Relaxed structures from a DFT study of Ag on Sb's site in Sb2Se3 (Pnma)

They can include metastable forms and reference structures, such as a clean host or a free molecule. Learned potentials proposed many of the starting structures, and made any amorphous part.

A periodic cell (AgSb23Se36, charge -2), relaxed in r2SCAN+rVV10 with forces of up to 0.10 eV/Å left:
60
Lattice="0 0 -11.609 0 -11.9659 0 -12.0115 0 0" pbc="T T T"
Sb -4.222 -8.944 -11.169
Se -10.307 -8.672 -11.165
Sb -4.308 -4.972 -11.211
Se -10.348 -1.335 -11.174
Sb -4.232 -0.986 -11.161
Se -10.497 -5.019 -10.942
Ag -11.31 -10.944 -10.202
Se -6.641 -8.967 -10.143
Se -6.647 -4.979 -10.069
Se -6.648 -1.004 -10.142
Sb -11.667 -7.032 -9.73
Sb -11.678 -2.989 -9.741
Se -3.47 -6.975 -9.357
Se -3.461 -2.971 -9.359
Se -3.493 -10.962 -9.349
Se -9.698 -10.987 -8.101
Se -9.559 -6.983 -8.002
Se -9.571 -3.004 -8.027
Sb -5.687 -10.932 -7.805
Sb -5.644 -6.927 -7.797
Sb -5.635 -2.97 -7.804
Se -0.723 -8.987 -7.207
Se -0.718 -4.978 -7.163
Se -0.727 -0.996 -7.187
Se -4.475 -8.951 -6.445
Se -4.455 -4.947 -6.438
Se -4.479 -0.936 -6.441
Sb -10.309 -9.073 -6.302
Sb -10.305 -0.947 -6.313
Sb -10.323 -5.015 -6.206
Sb -1.756 -7.026 -5.355
Sb -1.768 -10.963 -5.278
Sb -1.763 -2.922 -5.319
Se -7.52 -11.004 -5.17
Se -7.521 -7.022 -5.176
Se -7.519 -3.024 -5.181
Se -11.386 -10.972 -4.254
Se -11.419 -6.985 -4.229
Se -11.43 -3 -4.187
Sb -6.308 -8.997 -3.855
Sb -6.306 -1.046 -3.857
Sb -6.398 -5.016 -3.746
Se -2.541 -9.001 -3.45
Se -2.57 -4.989 -3.5
Se -2.535 -0.943 -3.435
Se -8.485 -8.976 -2.275
Se -8.606 -4.992 -2.268
Se -8.489 -1 -2.279
Sb -0.394 -4.98 -2.061
Sb -0.339 -8.953 -1.912
Sb -0.305 -1.005 -1.912
Se -5.338 -10.966 -1.5
Se -5.327 -6.959 -1.51
Se -5.346 -3.012 -1.524
Se -1.556 -6.985 -0.571
Se -1.547 -2.97 -0.599
Sb -7.783 -7.031 -0.45
Sb -7.793 -2.951 -0.46
Sb -7.716 -10.972 -0.448
Se -1.355 -10.96 -0.378

A periodic cell (AgSb23Se36), relaxed in r2SCAN+rVV10:
60
Lattice="0 0 -11.609 0 -11.9659 0 -12.0115 0 0" pbc="T T T"
Sb -4.283 -8.981 -11.192
Sb -4.281 -5.001 -11.188
Sb -4.234 -0.995 -11.199
Se -10.448 -8.729 -11.119
Se -10.47 -4.815 -10.957
Se -6.654 -8.979 -10.098
Se -6.647 -4.983 -10.112
Se -6.6 -1.014 -10.133
Se -10.458 -0.332 -10.084
Ag -0.368 -10.409 -9.879
Sb -11.671 -6.887 -9.818
Se -3.468 -10.987 -9.378
Se -3.477 -6.982 -9.378
Se -3.435 -2.995 -9.385
Sb -11.591 -2.825 -9.346
Se -9.309 -11.384 -8.181
Se -9.504 -7.01 -8.111
Se -9.417 -3.046 -7.95
Sb -5.649 -10.971 -7.817
Sb -5.628 -6.964 -7.796
Sb -5.583 -2.979 -7.787
Se -0.68 -9.145 -7.523
Se -0.611 -4.925 -7.29
Se -0.594 -1.049 -7.176
Sb -10.346 -9.087 -6.489
Se -4.479 -8.97 -6.455
Se -4.445 -4.971 -6.419
Se -4.461 -0.966 -6.405
Sb -10.225 -5.162 -6.257
Sb -10.219 -1.093 -6.091
Sb -1.755 -10.924 -5.362
Sb -1.694 -3 -5.449
Sb -1.777 -7.008 -5.334
Se -7.59 -11.016 -5.215
Se -7.544 -7.017 -5.182
Se -7.532 -3.046 -5.176
Se -11.295 -7.16 -4.528
Se -11.364 -10.965 -4.342
Se -11.393 -3.041 -4.201
Sb -6.387 -9.022 -3.833
Sb -6.37 -5.052 -3.775
Sb -6.442 -1.036 -3.826
Se -2.488 -8.957 -3.559
Se -2.425 -5.096 -3.573
Se -2.508 -0.964 -3.554
Se -8.546 -9.007 -2.262
Se -8.567 -5.011 -2.254
Se -8.608 -1.01 -2.209
Sb -0.334 -1.003 -2.138
Sb -0.263 -8.927 -1.863
Sb -0.281 -4.965 -1.916
Se -5.372 -10.981 -1.5
Se -5.381 -7.007 -1.533
Se -5.396 -3.004 -1.511
Se -1.466 -2.965 -0.672
Se -1.513 -10.913 -0.643
Se -1.567 -6.955 -0.593
Sb -7.812 -7.065 -0.45
Sb -7.749 -11.02 -0.419
Sb -7.768 -3.071 -0.425

A periodic cell (AgSb23Se36, charge +2), relaxed in r2SCAN+rVV10 with forces of up to 0.10 eV/Å left:
60
Lattice="0 0 -11.609 0 -11.9659 0 -12.0115 0 0" pbc="T T T"
Sb -4.287 -8.964 -11.273
Sb -4.246 -0.932 -11.273
Sb -4.234 -4.958 -11.155
Se -10.326 -1.293 -11.049
Se -10.556 -5.206 -10.916
Se -11.036 -9.555 -10.746
Se -6.697 -4.95 -10.331
Se -6.643 -8.932 -10.174
Se -6.621 -0.995 -10.229
Sb -11.685 -3.063 -9.782
Se -3.366 -10.932 -9.525
Sb -11.958 -7.08 -9.538
Se -3.48 -3.003 -9.459
Se -3.51 -6.897 -9.437
Ag -11.342 -11.586 -9.138
Se -9.638 -7.119 -8.121
Se -9.526 -3.044 -8.049
Sb -5.511 -10.911 -7.88
Sb -5.659 -6.915 -7.767
Sb -5.616 -2.913 -7.777
Se -9.082 -10.949 -7.53
Se -0.755 -4.979 -7.251
Se -0.599 -0.902 -7.252
Se -0.698 -9.002 -7.145
Se -4.396 -8.882 -6.524
Se -4.348 -0.97 -6.527
Sb -10.299 -5.047 -6.416
Se -4.452 -4.915 -6.442
Sb -10.33 -8.913 -6.058
Sb -10.292 -1.164 -6.124
Se -7.544 -10.962 -5.572
Sb -1.79 -6.973 -5.427
Sb -1.751 -11.003 -5.282
Se -7.565 -6.95 -5.282
Se -7.499 -2.975 -5.248
Sb -1.822 -2.986 -5.063
Se -11.444 -6.88 -4.294
Se -11.377 -10.948 -4.209
Se -11.364 -2.985 -4.179
Sb -6.378 -4.979 -3.852
Sb -6.546 -8.87 -3.787
Sb -6.393 -1.069 -3.795
Se -2.538 -8.99 -3.47
Se -2.523 -4.947 -3.436
Se -2.444 -0.913 -3.315
Se -8.595 -0.892 -2.357
Se -8.707 -9.005 -2.307
Sb -0.254 -8.76 -2.257
Se -8.618 -4.963 -2.343
Se -5.417 -2.843 -1.85
Sb -0.063 -1.036 -1.934
Se -5.498 -7.06 -1.753
Sb -0.302 -4.963 -1.831
Se -5.418 -10.911 -1.533
Se -1.541 -6.939 -0.625
Sb -7.787 -2.896 -0.582
Se -1.457 -2.915 -0.58
Sb -7.819 -6.888 -0.534
Sb -7.783 -10.926 -0.433
Se -0.871 -10.554 -0.277

A periodic cell (AgSb23Se36, charge -4), relaxed in r2SCAN+rVV10 with forces of up to 0.16 eV/Å left:
60
Lattice="0 0 -11.609 0 -11.9659 0 -12.0115 0 0" pbc="T T T"
Sb -4.269 -0.941 -11.252
Sb -4.238 -8.967 -11.227
Se -10.363 -8.705 -11.168
Sb -4.274 -4.933 -11.204
Se -10.378 -1.295 -11.111
Se -10.504 -5.032 -10.992
Ag -11.399 -10.938 -10.077
Se -6.725 -8.981 -10.132
Se -6.663 -4.955 -10.06
Se -6.692 -0.976 -10.142
Sb -11.742 -3.061 -9.756
Sb -11.756 -6.998 -9.709
Se -3.502 -10.944 -9.41
Se -3.493 -6.983 -9.39
Se -3.477 -2.942 -9.393
Se -9.654 -10.977 -8.101
Se -9.568 -7.001 -8.066
Se -9.565 -3.052 -8.062
Sb -5.691 -10.914 -7.815
Sb -5.659 -6.923 -7.823
Sb -5.66 -2.942 -7.832
Se -0.698 -8.987 -7.226
Se -0.699 -4.994 -7.167
Se -0.701 -1.008 -7.232
Se -4.478 -8.941 -6.465
Se -4.472 -4.926 -6.46
Se -4.463 -0.919 -6.47
Sb -10.279 -9.065 -6.321
Sb -10.293 -0.966 -6.325
Sb -10.294 -5.011 -6.232
Sb -1.749 -10.974 -5.259
Sb -1.735 -7.043 -5.316
Sb -1.733 -2.931 -5.311
Se -7.478 -10.995 -5.15
Se -7.504 -7.038 -5.163
Se -7.516 -3.008 -5.179
Se -11.336 -10.984 -4.303
Se -11.393 -6.995 -4.215
Se -11.384 -3.016 -4.22
Sb -6.262 -9.009 -3.78
Sb -6.409 -5.014 -3.764
Sb -6.292 -1.029 -3.801
Se -2.558 -4.979 -3.494
Se -2.505 -9.027 -3.449
Se -2.462 -0.935 -3.419
Se -8.508 -8.987 -2.258
Se -8.614 -4.983 -2.26
Se -8.515 -0.989 -2.264
Sb -0.362 -4.989 -2.025
Sb -0.162 -0.979 -1.884
Sb -0.247 -8.982 -1.834
Se -5.327 -10.96 -1.542
Se -5.369 -6.958 -1.516
Se -5.357 -3.001 -1.52
Se -1.567 -6.986 -0.563
Se -1.528 -2.975 -0.589
Sb -7.836 -10.966 -0.404
Se -1.338 -10.982 -0.351
Sb -7.825 -7.059 -0.413
Sb -7.837 -2.954 -0.429

A periodic cell (AgSb23Se36, charge -1, atomic moments summing to 0.7 μB), relaxed in r2SCAN+rVV10 with forces of up to 0.20 eV/Å left:
60
Lattice="0 0 -11.609 0 -11.9659 0 -12.0115 0 0" pbc="T T T"
Sb -4.235 -8.938 -11.166
Sb -4.298 -4.97 -11.192
Sb -4.235 -0.984 -11.156
Se -10.366 -8.692 -11.11
Se -10.393 -1.304 -11.116
Se -10.495 -5.006 -10.942
Ag -11.281 -10.981 -10.159
Se -6.637 -8.976 -10.13
Se -6.652 -4.981 -10.078
Se -6.639 -0.996 -10.134
Sb -11.708 -6.999 -9.711
Sb -11.717 -3.013 -9.716
Se -3.475 -10.959 -9.357
Se -3.475 -6.98 -9.352
Se -3.47 -2.973 -9.353
Se -9.592 -10.971 -8.135
Se -9.566 -6.972 -8.018
Se -9.573 -3.01 -8.037
Sb -5.658 -10.935 -7.803
Sb -5.653 -6.934 -7.79
Sb -5.644 -2.966 -7.788
Se -0.718 -9.021 -7.259
Se -0.718 -4.975 -7.179
Se -0.716 -0.956 -7.246
Se -4.478 -8.95 -6.432
Se -4.471 -4.954 -6.432
Se -4.481 -0.952 -6.424
Sb -10.304 -0.949 -6.364
Sb -10.317 -9.038 -6.338
Sb -10.318 -5.006 -6.215
Sb -1.732 -7.024 -5.36
Sb -1.756 -10.956 -5.267
Sb -1.739 -2.923 -5.347
Se -7.543 -11.002 -5.182
Se -7.55 -7.02 -5.182
Se -7.547 -3.014 -5.184
Se -11.372 -7.014 -4.278
Se -11.375 -10.97 -4.248
Se -11.397 -2.963 -4.24
Sb -6.34 -9.002 -3.864
Sb -6.338 -1.031 -3.859
Sb -6.409 -5.013 -3.79
Se -2.551 -4.987 -3.535
Se -2.513 -8.999 -3.445
Se -2.52 -0.944 -3.433
Se -8.511 -8.978 -2.267
Se -8.587 -4.993 -2.256
Se -8.515 -1.003 -2.268
Sb -0.39 -4.977 -2.056
Sb -0.279 -1.024 -1.966
Sb -0.286 -8.935 -1.936
Se -5.357 -10.968 -1.503
Se -5.34 -6.963 -1.507
Se -5.345 -3.01 -1.513
Se -1.541 -6.96 -0.596
Se -1.533 -2.997 -0.612
Sb -7.73 -10.979 -0.457
Sb -7.754 -7.025 -0.453
Sb -7.753 -2.969 -0.457
Se -1.273 -10.963 -0.388

A periodic cell (AgSb23Se36, charge +1, atomic moments summing to 0.7 μB), relaxed in r2SCAN+rVV10 with forces of up to 0.14 eV/Å left:
60
Lattice="0 0 -11.609 0 -11.9659 0 -12.0115 0 0" pbc="T T T"
Sb -4.203 -8.948 -11.173
Sb -4.269 -4.956 -11.17
Sb -4.254 -0.977 -11.161
Se -10.446 -1.261 -11.057
Se -10.459 -5.085 -10.878
Se -10.297 -9.021 -10.624
Se -6.571 -8.961 -10.117
Se -6.64 -4.99 -10.089
Se -6.635 -1.004 -10.11
Ag -11.904 -11.211 -9.962
Sb -11.733 -3.038 -9.736
Sb -11.757 -6.99 -9.498
Se -3.441 -10.958 -9.358
Se -3.432 -6.965 -9.35
Se -3.449 -2.984 -9.349
Se -9.634 -10.359 -8.766
Se -9.528 -6.914 -7.962
Se -9.582 -3.017 -8.024
Sb -5.628 -10.926 -7.82
Sb -5.601 -6.941 -7.79
Sb -5.624 -2.97 -7.8
Se -0.717 -8.995 -7.286
Se -0.733 -0.874 -7.318
Se -0.67 -4.986 -7.192
Se -4.482 -8.956 -6.388
Se -4.461 -4.942 -6.389
Se -4.493 -0.949 -6.414
Sb -10.34 -8.929 -6.295
Sb -10.245 -4.975 -6.222
Sb -10.439 -1.136 -6.235
Sb -1.718 -6.962 -5.405
Sb -1.79 -10.984 -5.311
Sb -1.807 -2.951 -5.317
Se -7.63 -11.015 -5.24
Se -7.557 -7.008 -5.192
Se -7.554 -3.026 -5.179
Se -11.328 -2.856 -4.396
Se -11.324 -7.087 -4.339
Se -11.444 -10.973 -4.177
Sb -6.423 -9.034 -3.903
Sb -6.379 -1 -3.894
Sb -6.379 -5.012 -3.786
Se -2.526 -8.944 -3.468
Se -2.343 -4.945 -3.53
Se -2.519 -0.996 -3.465
Se -8.53 -0.99 -2.257
Se -8.569 -8.988 -2.239
Sb -0.294 -9.046 -2.153
Se -8.563 -4.994 -2.236
Sb -0.271 -1.035 -1.933
Sb -0.236 -5.018 -1.799
Se -5.332 -10.963 -1.489
Se -5.341 -6.974 -1.515
Se -5.355 -2.993 -1.507
Se -1.531 -3.049 -0.59
Sb -7.71 -10.985 -0.47
Se -1.412 -11.013 -0.528
Sb -7.717 -6.996 -0.464
Se -1.405 -6.978 -0.549
Sb -7.751 -2.971 -0.448

A periodic cell (AgSb23Se36, charge -2), relaxed in r2SCAN+rVV10 with forces of up to 0.12 eV/Å left:
60
Lattice="0 0 -11.609 0 -11.9659 0 -12.0115 0 0" pbc="T T T"
Sb -4.327 -9.029 -11.36
Sb -4.319 -0.917 -11.347
Sb -4.229 -4.966 -11.04
Se -10.448 -9.002 -10.938
Se -10.509 -5.031 -10.945
Se -10.465 -1.068 -10.93
Se -6.646 -9.029 -10.179
Se -6.639 -0.911 -10.184
Se -6.605 -4.979 -10.023
Sb -11.665 -11.009 -9.634
Sb -11.708 -7.034 -9.621
Sb -11.723 -3.026 -9.617
Se -3.439 -10.956 -9.46
Se -3.415 -6.97 -9.352
Se -3.436 -2.964 -9.347
Se -9.498 -10.983 -8.037
Se -9.531 -6.99 -8.045
Se -9.54 -3.016 -8.049
Sb -5.553 -10.942 -7.87
Sb -5.589 -6.989 -7.844
Sb -5.621 -2.932 -7.84
Se -0.649 -8.983 -7.268
Se -0.649 -4.993 -7.265
Se -0.651 -0.99 -7.278
Se -4.444 -8.969 -6.417
Se -4.526 -4.944 -6.399
Se -4.462 -0.946 -6.419
Sb -10.261 -8.997 -6.234
Sb -10.264 -5.009 -6.229
Sb -10.267 -1.02 -6.24
Sb -1.764 -6.968 -5.361
Sb -1.762 -2.975 -5.368
Sb -1.767 -10.95 -5.338
Se -7.573 -7.024 -5.195
Se -7.589 -2.983 -5.188
Se -7.612 -10.985 -5.125
Se -11.372 -10.972 -4.305
Se -11.379 -6.99 -4.307
Se -11.379 -2.991 -4.316
Sb -6.452 -5.007 -3.86
Sb -6.496 -9.013 -3.692
Sb -6.517 -1 -3.698
Se -2.471 -8.953 -3.531
Se -2.504 -4.973 -3.544
Se -2.469 -1 -3.538
Se -8.585 -4.983 -2.228
Se -8.625 -8.971 -2.147
Se -8.638 -1.006 -2.139
Sb -0.27 -8.928 -1.996
Sb -0.323 -4.955 -1.982
Sb -0.274 -0.985 -1.995
Se -5.042 -10.947 -1.648
Se -5.411 -6.967 -1.517
Se -5.402 -2.992 -1.509
Ag -7.573 -10.977 -0.588
Se -1.408 -10.938 -0.613
Se -1.514 -6.947 -0.645
Se -1.521 -2.954 -0.642
Sb -7.782 -7.048 -0.436
Sb -7.777 -2.94 -0.442

A periodic cell (AgSb23Se36), relaxed in r2SCAN+rVV10 with forces of up to 0.16 eV/Å left:
60
Lattice="0 0 -11.609 0 -11.9659 0 -12.0115 0 0" pbc="T T T"
Sb -4.298 -4.913 -11.21
Sb -4.164 -8.901 -11.101
Se -10.41 -8.965 -11.023
Se -10.481 -4.955 -11.005
Se -10.553 -0.961 -11.003
Sb -4.369 -0.951 -10.976
Se -6.645 -4.992 -10.078
Se -6.524 -8.963 -9.974
Se -6.69 -0.943 -9.846
Sb -11.684 -10.907 -9.669
Sb -11.64 -6.982 -9.696
Sb -11.721 -2.99 -9.647
Se -3.428 -10.965 -9.261
Se -3.395 -6.926 -9.343
Se -3.476 -2.887 -9.339
Se -9.528 -10.925 -8.078
Se -9.51 -6.926 -8.079
Se -9.541 -2.938 -8.084
Sb -5.651 -6.929 -7.908
Sb -5.674 -11.026 -7.816
Sb -5.662 -2.993 -7.69
Se -0.661 -8.902 -7.319
Se -0.656 -4.924 -7.314
Se -0.656 -0.932 -7.314
Se -4.45 -8.903 -6.435
Se -4.408 -4.959 -6.44
Se -4.518 -0.965 -6.357
Sb -10.29 -8.931 -6.278
Sb -10.28 -4.927 -6.274
Sb -10.289 -0.956 -6.273
Sb -1.745 -10.907 -5.389
Sb -1.743 -6.903 -5.391
Sb -1.774 -2.933 -5.395
Se -7.579 -10.984 -5.189
Se -7.594 -7.042 -5.198
Se -7.517 -3.1 -5.231
Se -11.369 -10.914 -4.344
Se -11.374 -6.916 -4.333
Se -11.4 -2.928 -4.342
Sb -6.125 -9.016 -4.177
Sb -6.373 -5.064 -3.864
Sb -6.478 -1.024 -3.764
Se -2.49 -8.896 -3.581
Se -2.519 -4.914 -3.573
Se -2.537 -0.919 -3.579
Se -8.746 -1.221 -2.405
Se -8.532 -5.194 -2.285
Sb -0.355 -8.885 -2.004
Sb -0.351 -4.875 -2.026
Sb -0.371 -0.903 -2.017
Se -7.754 -9.603 -1.745
Se -5.646 -10.732 -1.632
Se -5.431 -2.988 -1.49
Se -5.228 -6.966 -1.383
Se -1.566 -10.86 -0.66
Se -1.526 -6.88 -0.655
Sb -7.912 -3.142 -0.695
Se -1.557 -2.885 -0.658
Ag -8.063 -11.862 -0.193
Sb -7.55 -7.216 -0.247

A periodic cell (AgSb23Se36, charge -4), relaxed in r2SCAN+rVV10 with forces of up to 0.12 eV/Å left:
60
Lattice="0 0 -11.609 0 -11.9659 0 -12.0115 0 0" pbc="T T T"
Sb -4.369 -8.987 -11.381
Sb -4.264 -0.875 -11.326
Se -10.238 -1.023 -11.177
Se -10.423 -5.181 -11.095
Se -10.402 -9.004 -10.982
Sb -4.229 -4.978 -11.019
Se -6.606 -0.933 -10.187
Se -6.653 -9.012 -10.13
Se -6.619 -4.973 -10.01
Sb -11.976 -2.535 -9.908
Sb -11.863 -11.402 -9.82
Sb -11.678 -7.059 -9.836
Se -3.445 -10.95 -9.441
Se -3.416 -6.956 -9.333
Se -3.43 -2.969 -9.338
Se -9.585 -11.119 -8.065
Se -9.514 -6.99 -8.072
Se -9.62 -2.917 -8.065
Sb -5.576 -10.915 -7.854
Sb -5.601 -6.963 -7.846
Sb -5.634 -2.936 -7.847
Se -0.699 -9.048 -7.239
Se -0.7 -4.955 -7.215
Se -0.698 -0.985 -6.974
Se -4.434 -8.958 -6.43
Se -4.505 -4.932 -6.407
Se -4.431 -0.948 -6.443
Sb -10.291 -9.01 -6.347
Sb -10.281 -4.983 -6.349
Sb -10.198 -1.051 -6.241
Sb -1.741 -10.962 -5.269
Sb -1.733 -6.969 -5.288
Sb -1.748 -3.042 -5.263
Se -7.518 -7 -5.196
Se -7.508 -3.004 -5.189
Se -7.563 -10.973 -5.129
Se -11.324 -7.01 -4.33
Se -11.375 -10.915 -4.15
Se -11.373 -3.062 -4.192
Sb -6.357 -5.019 -3.833
Sb -6.402 -1.004 -3.784
Sb -6.462 -8.964 -3.69
Se -2.501 -1.026 -3.462
Se -2.472 -8.901 -3.428
Se -2.471 -5.04 -3.432
Se -8.52 -4.968 -2.258
Se -8.643 -8.934 -2.213
Se -8.529 -1.004 -2.229
Sb -0.205 -0.997 -2.148
Sb -0.21 -8.931 -1.961
Sb -0.181 -5.046 -1.863
Se -5.078 -10.943 -1.578
Se -5.415 -6.977 -1.521
Se -5.333 -2.974 -1.53
Se -1.393 -11.008 -0.633
Ag -7.655 -10.908 -0.555
Se -1.454 -2.934 -0.639
Sb -7.913 -7.013 -0.46
Se -1.515 -6.973 -0.542
Sb -7.711 -2.873 -0.466

A periodic cell (AgSb23Se36, charge -1, atomic moments summing to 0.7 μB), relaxed in r2SCAN+rVV10 with forces of up to 0.11 eV/Å left:
60
Lattice="0 0 -11.609 0 -11.9659 0 -12.0115 0 0" pbc="T T T"
Sb -4.299 -9.026 -11.387
Sb -4.292 -0.903 -11.372
Sb -4.261 -4.962 -11.07
Se -10.514 -5.035 -10.956
Se -10.451 -9.004 -10.944
Se -10.465 -1.072 -10.933
Se -6.685 -9.079 -10.279
Se -6.67 -0.863 -10.261
Se -6.64 -4.982 -10.038
Sb -11.656 -11.01 -9.624
Sb -11.701 -7.034 -9.624
Sb -11.718 -3.031 -9.62
Se -3.473 -10.948 -9.466
Se -3.466 -6.999 -9.373
Se -3.498 -2.952 -9.357
Se -9.486 -10.986 -8.037
Se -9.528 -6.996 -8.044
Se -9.539 -3.017 -8.049
Sb -5.575 -10.939 -7.834
Sb -5.608 -6.987 -7.84
Sb -5.65 -2.951 -7.815
Se -0.65 -8.985 -7.269
Se -0.648 -4.998 -7.271
Se -0.653 -0.995 -7.281
Se -4.447 -8.958 -6.423
Se -4.56 -4.956 -6.423
Se -4.462 -0.954 -6.433
Sb -10.265 -9.002 -6.239
Sb -10.269 -5.013 -6.236
Sb -10.271 -1.025 -6.244
Sb -1.754 -6.976 -5.357
Sb -1.748 -2.981 -5.363
Sb -1.749 -10.96 -5.343
Se -7.571 -10.986 -5.134
Se -7.59 -7.039 -5.143
Se -7.609 -2.944 -5.135
Se -11.37 -10.975 -4.297
Se -11.38 -6.987 -4.308
Se -11.373 -3.002 -4.319
Sb -6.486 -4.997 -3.813
Sb -6.433 -9.022 -3.711
Sb -6.42 -0.976 -3.726
Se -2.467 -8.957 -3.54
Se -2.528 -4.976 -3.549
Se -2.456 -1.007 -3.541
Se -8.619 -4.963 -2.226
Se -8.554 -9.068 -2.112
Se -8.531 -0.883 -2.097
Sb -0.285 -8.931 -1.991
Sb -0.357 -4.962 -1.983
Sb -0.279 -0.994 -1.977
Se -4.993 -10.952 -1.684
Se -5.413 -6.95 -1.52
Se -5.396 -3.004 -1.506
Se -1.405 -10.945 -0.599
Se -1.532 -6.955 -0.636
Se -1.538 -2.955 -0.63
Ag -7.539 -10.958 -0.466
Sb -7.788 -7.031 -0.438
Sb -7.765 -2.921 -0.42

A periodic cell (AgSb23Se36, charge +1, atomic moments summing to 0.7 μB), relaxed in r2SCAN+rVV10 with forces of up to 0.13 eV/Å left:
60
Lattice="0 0 -11.609 0 -11.9659 0 -12.0115 0 0" pbc="T T T"
Sb -4.209 -8.969 -11.198
Sb -4.273 -4.98 -11.171
Sb -4.264 -0.989 -11.18
Se -10.469 -1.228 -11.057
Se -10.494 -5.054 -10.914
Se -10.346 -8.917 -10.78
Se -6.572 -8.979 -10.137
Se -6.638 -4.991 -10.074
Se -6.647 -1.019 -10.129
Ag -11.97 -11.304 -9.845
Sb -11.731 -3.023 -9.707
Sb -11.82 -6.987 -9.545
Se -3.46 -10.978 -9.372
Se -3.439 -6.986 -9.357
Se -3.446 -2.985 -9.358
Se -9.664 -10.3 -8.987
Se -9.545 -6.902 -8.028
Se -9.575 -3.014 -8.037
Sb -5.63 -10.942 -7.793
Sb -5.605 -6.959 -7.785
Sb -5.608 -2.986 -7.807
Se -0.743 -9.052 -7.424
Se -0.71 -0.902 -7.3
Se -0.673 -4.984 -7.194
Se -4.472 -8.977 -6.399
Sb -10.374 -8.937 -6.442
Se -4.455 -4.963 -6.401
Se -4.48 -0.956 -6.412
Sb -10.241 -5.025 -6.228
Sb -10.421 -1.18 -6.193
Sb -1.715 -7.006 -5.449
Sb -1.789 -11.041 -5.265
Sb -1.801 -2.995 -5.328
Se -7.622 -11.014 -5.23
Se -7.557 -7.018 -5.205
Se -7.559 -3.027 -5.198
Se -11.296 -7.142 -4.443
Se -11.321 -2.907 -4.382
Se -11.424 -10.97 -4.182
Sb -6.427 -9.031 -3.886
Sb -6.393 -1.019 -3.883
Sb -6.4 -5.02 -3.795
Se -2.326 -5.021 -3.578
Se -2.525 -8.968 -3.476
Se -2.516 -1.021 -3.456
Se -8.535 -1.008 -2.252
Se -8.56 -8.993 -2.235
Se -8.566 -5.016 -2.243
Sb -0.31 -9.087 -2.131
Sb -0.255 -1.037 -1.911
Sb -0.224 -5.039 -1.801
Se -5.334 -10.977 -1.508
Se -5.334 -6.98 -1.522
Se -5.36 -3.02 -1.517
Se -1.441 -6.992 -0.57
Se -1.537 -3.066 -0.629
Sb -7.705 -11.01 -0.452
Se -1.407 -11.015 -0.522
Sb -7.71 -7.031 -0.452
Sb -7.748 -2.998 -0.45

A periodic cell (AgSb23Se36, charge +1, atomic moments summing to 0.7 μB), relaxed in r2SCAN+rVV10 with forces of up to 0.14 eV/Å left:
60
Lattice="0 0 -11.609 0 -11.9659 0 -12.0115 0 0" pbc="T T T"
Sb -4.237 -8.86 -11.232
Sb -4.282 -4.875 -11.181
Sb -4.261 -0.905 -11.171
Se -10.478 -5.272 -10.958
Se -10.505 -1.313 -11.034
Se -10.534 -9.75 -10.098
Se -6.596 -8.894 -10.138
Se -6.666 -4.905 -10.123
Se -6.643 -0.921 -10.088
Ag -0.496 -11.61 -9.886
Sb -11.735 -3.22 -9.824
Se -3.432 -10.869 -9.398
Se -3.433 -6.9 -9.389
Se -3.461 -2.926 -9.37
Sb -11.615 -7.233 -9.34
Se -9.36 -10.58 -8.194
Se -9.542 -3.071 -8.14
Se -9.439 -6.991 -7.938
Sb -5.618 -10.876 -7.785
Sb -5.575 -6.879 -7.79
Sb -5.633 -2.902 -7.807
Se -0.686 -0.863 -7.54
Se -0.635 -5.096 -7.263
Se -0.6 -8.964 -7.142
Sb -10.351 -0.99 -6.518
Se -4.448 -8.876 -6.392
Se -4.44 -4.879 -6.42
Se -4.471 -0.9 -6.435
Sb -10.231 -4.897 -6.265
Sb -10.214 -8.957 -6.07
Sb -1.681 -6.985 -5.427
Sb -1.76 -11.03 -5.347
Sb -1.775 -3.005 -5.304
Se -7.574 -10.943 -5.248
Se -7.541 -6.921 -5.166
Se -7.549 -2.959 -5.202
Se -11.29 -2.839 -4.538
Se -11.37 -11.029 -4.311
Se -11.378 -6.985 -4.179
Sb -6.422 -8.94 -3.846
Sb -6.354 -4.912 -3.807
Sb -6.383 -0.967 -3.843
Se -2.499 -9.058 -3.53
Se -2.413 -4.903 -3.547
Se -2.471 -1.036 -3.521
Se -8.554 -0.909 -2.272
Sb -0.281 -8.994 -2.181
Se -8.599 -8.916 -2.222
Se -8.551 -4.896 -2.243
Sb -0.252 -5.035 -1.891
Sb -0.232 -1.091 -1.917
Se -5.37 -10.901 -1.503
Se -5.369 -6.906 -1.54
Se -5.387 -2.91 -1.529
Se -1.461 -11.075 -0.658
Se -1.449 -7.031 -0.678
Se -1.544 -3.038 -0.598
Sb -7.796 -2.858 -0.465
Sb -7.74 -10.876 -0.43
Sb -7.733 -6.88 -0.448
